PBE+SOC gives NaAu4Bi2 in R-3m a density of states within about 0.2 eV of the Fermi level of 0.323 states/eV per atom.
revPBE gives Ge$_{2}$LaMn$_{2}$ in I4/mmm, No. 139 (non-spin-polarized) a computed band gap of 0.0 eV.
DFT-PBEsol predicts that CdHgTe2 in P-4m2 (at 2 GPa) (remark: without LO-TO splitting) has a highest zone-center phonon of 161 cm-1.
DFT-PBEsol gives TiCoIrAl in Pmmm a formation energy of -0.7 eV/atom.
DFT-PBEsol predicts that a sheet of W2SSe3 (+0.8% uniaxial strain in its plane, at right angles to a shortest lattice vector) (remark: doubtful) has an ionization potential of 5.4 eV.
DFT-PBEsol predicts that gamma′-tetrairon mononitride (remark: doubtful) has a magnetic moment of 1.8 μB/atom. When it is measured, the saturation moment per atom is 1.78 μB.
DFT-PBE gives GeS$_{3}$Sn$_{2}$ in P$\bar{3}$m1, No. 164 a bulk modulus of 56 GPa.
PBE+D3(BJ) gives BiSbTe$_{2}$ in P3m1, No. 156 ((0001) biaxial strain, ε = -2.4%) a volume of 32 Å³/atom.
PBE+D3(BJ) predicts that NbSe$_{8}$TaW$_{2}$ in P$\bar{6}$m2, No. 187 (uniaxially strained by -1.5% along [11$\bar{2}$0]) has a density of states within about 0.4 eV of the Fermi level of 0.380 states/eV per atom, an energy relative to the unstrained cell of 2.547 meV/atom and a uniaxial stress, positive in tension of -2.561 GPa.
DFT-PBEsol gives HfMn$_{2}$O$_{6}$Ti in R3, No. 146 (remark: doubtful) a hole mass (harmonic mean over directions) of 3.863 m_e.
DFT-PBEsol gives a 2D sheet of AsFPt (in-plane uniaxial ε = +1.5%, ⊥ shortest lattice translation) (remark: doubtful) an ionization potential of 6.1 eV.
DFT-PBE predicts that Au$_{3}$ClCsSb in P3m1, No. 156 has an electron effective mass of 0.22 m_e.
AM05 gives AlBN2 in P3m1 (at 16 GPa) a lowest optical phonon at the zone centre (negative if imaginary) of 298.4 cm⁻¹ and a mean electronic relative permittivity of 4.858.
PET-OMAD-S (machine-learned potential) gives V$_{2}$O$_{3}$ (vanadium trioxide) in R$\bar{3}$m, No. 166 a volume of 18 Å³/atom. In experiments on V2O3 (R-3c), the volume is 9.88 Å³/atom (diffraction).
DFT-PBE gives ScF$_{3}$ (scandium(III) fluoride) in Pm$\bar{3}$m, No. 221 a bulk modulus of 90 GPa. Measurements on it find a bulk modulus of 60 GPa (powder, high-pressure diffraction in silicone oil).
PBE+U gives Fe$_{4}$GdO$_{7}$Sr in P2$_{1}$, No. 4 a lattice constant a of 6.300 Å, a lattice constant b of 9.203 Å, a lattice constant c of 6.349 Å and a β of the conventional cell of 91.40 °.
RPBE gives PbSnPSb in R3m a computed smallest direct gap of 0.853 eV.
rSCAN gives BeCl$_{2}$ (beryllium dichloride) in P$\bar{3}$m1, No. 164 a computed smallest direct gap of 7.090 eV.
DFT-PBEsol predicts that ordered PbS$_{0.5}$Se$_{0.5}$ in C2/m, No. 12 ((001) biaxial strain, ε = +3%) has an energy relative to the unstrained cell of 14.87 meV/atom and a mean in-plane stress, positive in tension of 2.841 GPa.
DFT-PBE predicts that ordered Mg$_{0.25}$Zn$_{0.75}$O in Cm, No. 8 (+4.5% (001) biaxial strain, out-of-plane dimension fixed) has a mean distance to the nearest neighbour of 2.048 Å, a shortest distance from O to its first shell of neighbours of 2.035 Å and a longest distance from O to its first shell of neighbours of 2.082 Å.
DFT-PBE predicts that C$_{2}$SiTa in P3m1, No. 156 ((0001) biaxial strain, ε = +1.5%) (remark: doubtful) has a density of states within about 0.4 eV of the Fermi level of 0.191 states/eV per atom.
DFT-PBEsol gives AlLi$_{2}$Rh in F$\bar{4}$3m, No. 216 a volume of 13 Å³/atom. In experiments on it, the volume is 13.57 Å³/atom (diffraction).
DFT-r2SCAN gives HfO$_{8}$Ti$_{2}$Zr in Pmmm, No. 47 a formation energy of -3.5 eV/atom.
DFT-PBEsol gives CaGa$_{2}$ in Imma, No. 74 a lattice constant a of 4.485 Å and a lattice constant b of 7.269 Å.